Computed values

According to PET-OMat-S (machine-learned potential), Fe2PdPtNi4 (Pmm2) has a cell volume per atom of 12 Å³ per atom.
In experiments on CsPbF3 (Pm-3m) at ambient pressure, the volume is 21.77 Å³/atom (diffraction). According to PBE+D3(BJ), cubic cesium lead trifluoride (at 2 GPa) has a cell volume per atom of 22 Å³ per atom.
In the lab, unstrained KAlSiO4 (P63) shows a volume of 14.32 Å³/atom (diffraction). According to PBE, kalsilite (KAlSiO4) (P63) (+2% biaxial strain in the (0001) plane) has a cell volume per atom of 15 Å³ per atom.
In experiments on Zn3P2 (P42/nmc) at ambient pressure, the volume is 18.59 Å³/atom (diffraction). At the PBE level, trizinc diphosphide (Pn-3m) (at 12 GPa) shows a cell volume per atom of 16 Å³ per atom.
According to PBE+U, Ba2NiCo2O6 (R-3m) has a cell volume per atom of 15 Å³ per atom.
At the PBE+D3(BJ) level, Ga4Te2SeS (Pm) shows a cell volume per atom of 26 Å³ per atom.
According to PBE, Dy2Fe3Ga2Ge3 (Ibam) has a cell volume per atom of 16 Å³ per atom.
According to SevenNet-0+D3(BJ) (machine-learned potential), HfSn3S3Se5 (Pm) has a cell volume per atom of 24 Å³ per atom.
At the LDA level, TiWCoAl5 (P4/mmm) shows a cell volume per atom of 14 Å³ per atom.
According to PET-OMat-S (machine-learned potential), Si3Ge8C (Pm) has a cell volume per atom of 21 Å³ per atom.
According to CHGNet 0.3.0 (machine-learned potential), Co3Pt2Ni3 (P-4m2) (-1% biaxial strain in the (001) plane) has a cell volume per atom of 12 Å³ per atom.
According to PBE, HfZr (P-6m2) has a cell volume per atom of 23 Å³ per atom.